Simulation summary

Formula, Symmetry, Case, Functional, Remark, Result, lab value
In3AlN4, Pm, (001)-plane biaxial strain: -3%, PBEsol+D3(BJ), -, hole mass (harmonic mean over directions) 0.213 m_e, -
Zn3PbSn2P6, P-4m2, (100)-plane biaxial strain: -1.2%, GGA-PBE, -, lattice constant c 16.89 Å; density 4.916 g/cm³; mean distance to the nearest neighbour 2.428 Å; shortest distance from Pb to its first shell of neighbours 2.608 Å; longest distance from Pb to its first shell of neighbours 2.618 Å; strain normal to the (100) plane 0.726 %, -
NaAuCl2, P3m1, -, PBEsol0, -, calculated band gap 2.23 eV, -
platinum monosilicide, F-43m, under 12 GPa, GGA-PBEsol, -, volume 18.0 Å³/atom, PtSi (Pnma) at ambient pressure: volume = 14.95 Å³/atom (diffraction)
alpha-ThSi2-type LaSi2, I41/amd, +2.25% shear strain between [110] and [001], r²SCAN, -, density of states within about 0.2 eV of the Fermi level 0.429 states/eV per atom; energy relative to the unstrained cell 1.710 meV/atom; shear stress 1.036 GPa, -
Pb2SSe, R-3m, at 3 GPa, PBE0, -, calculated band gap 1.11 eV, "PbS0.5Se0.5 (alloy, Fm-3m) at ambient pressure: band gap = 0.33 eV (300 K)"
CdHgH2F2, Cmmm, -, PBE+D3(BJ), -, volume 14.4 Å³/atom, -
CdHgSeTe, R3m, -, DFT-LDA, doubtful: it includes the strain energy of another functional's geometry, formation energy -0.26 eV/atom, -
SnGe4SeTe4, Cm, -, r²SCAN, -, formation energy -0.10 eV/atom, -
In2Ga2SSe3, P3m1, -, optB88-vdW, -, volume 27.6 Å³/atom, -
SnO2, -, sheet, rSCAN, -, ionization potential 8.84 eV, -
B3 aluminium antimonide, -, "under biaxial strain of +3% in the (001) plane, other dimensions fixed", GGA-PBEsol, -, "energy relative to the unstrained cell 18.80 meV/atom; mean in-plane stress, positive in tension 3.182 GPa", -
Au2Ga3Al3, P-4m2, -, PET-MAD-S 1.6 (machine-learned potential), -, formation energy -0.05 eV/atom, -
Cu2BiS3, P21/c, +0.75% uniaxial strain along [100], revPBE+D3, -, calculated band gap 0.00 eV, -
Mn3Ir, P63/mmc, -1.5% [1-100] uniaxial strain, GGA-PBE, -, mean transverse strain 0.428 %, -
Ni2In2Bi, P3m1, -, PET-OMat-S (machine-learned potential), without LO-TO splitting, highest zone-center phonon 187 cm-1, -